trimagnesium diarsenide (Ia-3, #206) / r2SCAN+rVV10 / incompressibility 56 GPa
Cu10Hg3Zn2Sn5S20 (C2, #5), interstitial magnesium / a hydrogen-like model (on r2SCAN's band mass) (remark: a hydrogen-like estimate) / donor depth below E_c 0.01 eV / min(E_T − E_V, E_C − E_T) for the deepest defect level 0.03 eV
Ir2Ge3 (R-3c, #167) / DFT (r2SCAN) / ΔE_f -0.24 eV/atom
Np2NiIr3 (R-3m, #166) / r2SCAN, from the Fermi surface / mean free-carrier plasma frequency ω_pl 3.62 eV
Cu15Ga4Ge (P4/mmm, #123) / DFT (r2SCAN) / ΔE_f -0.07 eV/atom
Ti6C2N (P42/mnm, #136) / DFT (r2SCAN) / G-modulus 123 GPa / Young's modulus of elasticity 307 GPa
B2 YZn, (110) facet / RPBE / RPBE adsorption energy of OH -2.12 eV / DFT (RPBE) adsorption energy for Cl* -2.55 eV / RPBE adsorption energy difference ΔE_Cl − ΔE_OH -0.431 eV
RbInTe2 (I4/mcm, #140), (110) facet / r2SCAN+rVV10 / E_vac − E_VBM 3.40 eV
La4Zn3Bi8 (I-42m) / r2SCAN+rVV10 / incompressibility 55 GPa
CsAlTe3 (P21/c), (100) surface / the study of adsorption in HSE06 (starting from r2SCAN+rVV10's structures) / adsorption energy E_ads of H at the HSE06 level 1.08 eV
α-trizinc divanadate / hybrid DFT (HSE06) / calculated smallest valence-to-conduction band separation at the same k-point 4.40 eV [experimental value: band gap 2.96 eV (powder, UV-vis absorption edge with integrating sphere)]
Ga4TiO8 (C2/m, #12), interstitial hydrogen / r2SCAN, against HSE06's band edges / donor depth below E_c 0.78 eV / min(E_T − E_V, E_C − E_T) for the deepest defect level 0.78 eV / H⁺ interstitial formation energy at the top of the valence band (chemical potential from H2 gas) -2.52 eV
lithium cadmium vanadate (Cmcm, #63), ion: Cu, by: interstitial, directions: 1 / r2SCAN (on a learned potential's structures, which DFT didn't relax again where its forces were small, with any size correction from that potential's own relaxations) / E_m (Cu_i, lowest-barrier path) 0.234 eV
Ag2BeGeS4 (I-4, #82) / r2SCAN+rVV10 / incompressibility 74 GPa
GdMo5O8 (P21/c, #14) / r2SCAN+U / G-modulus 57 GPa / Young's modulus of elasticity 146 GPa
ScMn2Al5 (I4/mmm, #139) / DFT (r2SCAN) / G-modulus 83 GPa / Young's modulus of elasticity 188 GPa
CaAs2P (P-1, #2), (1-10) facet / DFT (r2SCAN) / work function Φ 4.81 eV
Li2Pb2S3 (P-3m1) / r2SCAN+rVV10 / ΔE_f -0.93 eV/atom
ordered Mg0.2Hg0.8Te (Cmc21, #36), (310) facet / r2SCAN+rVV10 / γ_surf 0.25 J/m^2
Cu2ZnGeTe2S2 (P1, #1) / hybrid DFT (HSE06) / calculated band gap E_g 1.14 eV
In2MoO6 (P42/mnm, #136) / r2SCAN+U+rVV10 / magnetization M 0.00 Bohr magnetons per atom
Cu8Ga7OsO16 (P1, #1) / DFT (r2SCAN) / ρ 6.43 g/cm3 / energy relative to competing phases 230 meV/atom / cohesive energy E_c 4.46 eV/atom
K3Tl(TeO3)2 (P-3, #147) / hybrid DFT (HSE06) / calculated band gap E_g 3.97 eV
YNi4Zn8 (I4/mmm, #139) / DFT (r2SCAN) / incompressibility 126 GPa